Calculations on a sheet of Sn4PtS5Se5 in Cm (1 layer) with r2SCAN+D3(BJ) yield a cleaving energy of 0.28 J/m².
With DFT (LDA), we obtain for Sr5CaSe6 in P-62m (remark: doubtful: it includes the strain energy of another functional's geometry) an enthalpy of mixing ΔH_mix from the P63/mmc end members CaSe and SrSe of 6.507 meV atom⁻¹.
With DFT-PBEsol, we obtain for K2PtI2Br2 in Cmmm (remark: doubtful) an ε∞ (isotropic average) of 3.615 and a direction-averaged n(0) of 1.901.
Calculations on monoclinic Ga5In3P4As4 in Cm, #8 with DFT-HSE06 yield a harmonic mean of the directional hole effective masses of 0.212 mₑ and an enthalpy of mixing ΔH_mix from the Pmc21 end members In2PAs and Ga2PAs of 27.28 meV atom⁻¹.
With HISS, we obtain for brownmillerite Al2Ca2O5 a calculated largest spacing between adjacent energy levels near the Fermi level of 6.248 eV and a calculated electronic gap between occupied and empty levels of 6.248 eV.
With PET-OMat-S (machine-learned potential), we obtain for Ba substituting for Ti in TiO2-II in Pbcn (1 in 16) a substitution energy of 5.90 eV.
With DFT-HSE06, we obtain for tetragonal Ti2GeO6 in P4_2/mnm, #136 a calculated bandgap energy of 3.02 eV.
With PBEsol+DMFT, we obtain for a neutral Cu-on-Ca antisite defect in tetragonal Ca2CuN2 (calcium copper nitride) in I4/mmm, #139 (25 atoms/cell) a long-time d-shell moment in the paramagnet (maximum over sites) of 0.003 μB and a largest instantaneous d-shell moment m_inst of 0.373 μB.
Calculations on Sn4GeSiC2 in Pm with DFT-HSE06 yield a density of states within about 0.4 eV of the Fermi energy of 0.157 states/eV per atom.
With HSE06+D3(BJ), we obtain for an I-for-S substitution (site 1 of 7) in trigonal ZrHf3S7Se in P3m1, #156 (substituted fraction x = 1/28) a calculated largest spacing between adjacent energy levels near the Fermi level of 0.703 eV and a calculated electronic gap between occupied and empty levels of 0.000 eV.
Calculations on neutral F at an interstitial site in tetragonal Ga3AlSb4 (gallium aluminum antimonide) in P-4m2, #115 (32-atom supercell, elemental reference states) with r2SCAN+D4 yield a ΔEf of -2.41 eV.
Calculations on monoclinic Ba4CrCuF12 (barium chromium copper fluoride) in C2/m, #12 with r2SCAN0 yield a calculated bandgap energy of 4.96 eV.
With optB88-vdW, we obtain for tetragonal intermetallic Ta8Pt in I4/mmm, #139 a calculated bandgap energy of 0.00 eV.
Calculations on the (001) surface of orthorhombic Sc2S3 (scandium sulfide) in Fddd, #70 (t_film = 10.9 Å) with DFT (LDA) (remark: doubtful: it includes the strain energy of another functional's geometry) yield a γ_surf of 0.68 J/m².
With DFT (LDA), we obtain for a Sb-for-Sn substitution in cubic intermetallic Rh7Sn in Fm-3m, #225 (substituted fraction x = 1/4) a density of states within about 0.4 eV of the Fermi energy of 1.120 states/eV per atom.
With EV93, we obtain for the (110) surface of monoclinic Pb5S3Se2 in C2/m, #12 (t_film = 8.0 Å) a calculated bandgap energy of 1.29 eV.
Calculations on the (001) surface of FeCr2S4 in C2/m (10.2 Å film) with CHGNet 0.3.0 (machine-learned potential) yield a γ_surf of 1.28 J/m².
Calculations on the (110) surface of tetragonal intermetallic Y2CuGa in P4/mmm, #123 (t_film = 9.7 Å) with DFT-r2SCAN yield an E_vac − EF of 3.49 eV.
With DFT-PBEsol, we obtain for a Mn-for-Pt substitution (site 1 of 4) in monoclinic intermetallic NbPt3 in P2_1/m, #11 (8.33% Mn-doped) a density of states within about 0.4 eV of the Fermi energy of 0.561 states/eV per atom, a spin polarization P close to the Fermi level of -14.79 %, a total magnetic moment per cell of 3.098 μB and a maximum local spin moment of 3.209 μB.
With DFT-HSE06, we obtain for the (010) surface of monoclinic PbCd2ZnSe4 (lead cadmium zinc selenide) in Cm, #8 (t_film = 4.2 Å) a γ_surf of 0.15 J/m².
With DFT-PBEsol, we obtain for monoclinic Y2Sc2GeBiTe2 in P2/m, #10 a density of states within about 0.4 eV of the Fermi energy of 0.347 states/eV per atom, a Voigt–Reuss–Hill shear modulus of 38.56 GPa, an aggregate Young's modulus Y (VRH) of 96.73 GPa, a Γ-point frequency of the computational cell's topmost phonon branch of 215.1 cm^-1, an enthalpy of mixing ΔH_mix from the P2/m end members Sc4GeBiTe2 and Y4GeBiTe2 of 40.40 meV atom⁻¹ and a Poisson's ratio νH in the Hill approximation of 0.254.
In experiments on MgGeO3 (Pbca), the optical gap is 5.68 eV (polycrystal, 295 K, diffuse reflectance). Calculations on ilmenite-type MgGeO3 in R-3 with DFT (LDA) yield a calculated largest spacing between adjacent energy levels near the Fermi level of 3.994 eV and a calculated electronic gap between occupied and empty levels of 3.994 eV.
With DSH, we obtain for a neutral Al-on-B antisite defect (site 2 of 2) in orthorhombic AlCaB3O7 in Cmme, #67 (48 atoms/cell) a calculated largest spacing between adjacent energy levels near the Fermi level of 9.116 eV and a calculated electronic gap between occupied and empty levels of 9.116 eV.
With OFR2, we obtain for tetragonal La3Cr2N6 (lanthanum chromium nitride) in I4/mmm, #139 (remark: doubtful) a magnetic moment per atom of 0.20 Bohr magnetons per atom.
With DFT-r2SCAN, we obtain for a neutral vacant Ti site in cubic HfTi3Ni4Si4 (hafnium titanium nickel silicide) in P-43m, #215 (24 atoms/cell) an average outward breathing displacement of the defect's nearest neighbours of -0.064 Å and a max. displacement of host atoms of 0.065 Å.
Calculations on NaCu3ZrTe2S2 in Cmm2 with WC yield a harmonic mean of the directional hole effective masses of 0.506 mₑ.
Calculations on orthorhombic Cu2SiSSe2 in Cmc2_1, #36 with DFT-r2SCAN yield a harmonic mean of the directional hole effective masses of 0.677 mₑ.
With DFT-PBEsol, we obtain for tetragonal intermetallic Zr2CrZn in P4/mmm, #123 (remark: without LO-TO splitting) a highest Γ-point phonon frequency of 226 cm^-1.
Calculations on a Pd-for-Mo substitution (6-fold site) in tetragonal Mo3B2 (molybdenum boride) in P4/mbm, #127 (substituted fraction x = 1/18) with DFT-HSE06 yield a density of states within about 0.4 eV of the Fermi energy of 0.372 states/eV per atom.
Calculations on orthorhombic SnBiO2Br in Fmm2, #42 with DFT-HSE06 yield a mass per unit volume of 7.346 g/cm³, an average nearest-neighbour interatomic distance of 2.482 Å, a lattice parameter a of 5.544 Å, a unit cell dimension b of 16.65 Å, a cell parameter along the c axis of 12.92 Å and a mean nearest-neighbour (NN) distance of bismuth for a coordination number of 4 of 2.271 Å.
Calculations on Zr2WTiTe8 in C2/m with PET-OMat-S (machine-learned potential) (remark: doubtful: it includes the strain energy of another functional's geometry) yield an enthalpy of formation of -0.57 eV per atom.
Calculations on trigonal CaPb2Te3 (calcium lead telluride) in P-3m1, #164 with HISS yield a calculated bandgap energy of 1.78 eV.